DFT results

InGaP2 in R3m, on the lattice of InGaAs2 | PBE+D3(BJ) (remark: without LO-TO splitting) | highest zone-center phonon frequency 299 cm⁻¹ [measured: unstrained InGaP2 (alloy, F-43m): highest zone-centre phonon = 372 cm⁻¹ (infrared transmission)]
Nowotny–Juza lithium zinc phosphide | vdW-DF-C09 (remark: without LO-TO splitting) | highest zone-center phonon frequency 383 cm⁻¹ [measured: highest zone-centre phonon = 363 cm⁻¹ (Raman scattering)]
CuPt-ordered Ga2PAs in R3m, -0.75% (11-20) biaxial strain | PET-OMat-S (machine-learned potential) (remark: without LO-TO splitting) | highest zone-center phonon frequency 342 cm⁻¹
CaIn2P2 in P6_3/mmc | RPBE (remark: without LO-TO splitting) | highest zone-center phonon frequency 282 cm⁻¹
ZrTe2 in P-3m1 | optB88-vdW (remark: without LO-TO splitting) | highest zone-center phonon frequency 209 cm⁻¹
SnSi7Ge8 in Cm | MACE-MPA-0 (machine-learned potential) (remark: without LO-TO splitting) | highest zone-center phonon frequency 318 cm⁻¹
ZnO in P42/mnm | PBE (remark: without LO-TO splitting) | highest zone-center phonon frequency 550 cm⁻¹ [measured: ZnO (P63mc): highest zone-centre phonon = 551.7 cm⁻¹ (single crystal, 10 K, inelastic neutron scattering)]
HfZrSe4 in P-3m1 | PBE+D3(BJ) (remark: without LO-TO splitting) | highest zone-center phonon frequency 258 cm⁻¹
B3PAs2 in Imm2 | rev-vdW-DF2 (remark: without LO-TO splitting) | highest zone-center phonon frequency 762 cm⁻¹
wurtzite indium nitride in P6_3mc | LDA (remark: without LO-TO splitting) | highest zone-center phonon frequency 577 cm⁻¹ [measured: InN (F-43m): highest zone-centre phonon = 457 cm⁻¹ (film, Raman scattering)]
BaBiO2I in Cmcm | PBEsol (remark: without LO-TO splitting) | highest zone-center phonon frequency 513 cm⁻¹
Li8SnO6 (octalithium stannate) in P6_3cm | MACE-MPA-0 (machine-learned potential) (remark: without LO-TO splitting) | highest zone-center phonon frequency 635 cm⁻¹
YSc2InN4 in I4/mmm, uniaxially strained by +2.25% along [100] | PET-MAD-S 1.6 (machine-learned potential) (remark: without LO-TO splitting) | highest zone-center phonon frequency 548 cm⁻¹
GePb2C2Sn in P3m1 | PET-MAD-S 1.6 (machine-learned potential) (remark: without LO-TO splitting) | highest zone-center phonon frequency 540 cm⁻¹
LiLaVAs2 in Pmmm | PET-OMat-S (machine-learned potential) (remark: without LO-TO splitting) | highest zone-center phonon frequency 441 cm⁻¹
PbBeS2 in I4/mcm | r²SCAN+rVV10 (remark: without LO-TO splitting) | highest zone-center phonon frequency 491 cm⁻¹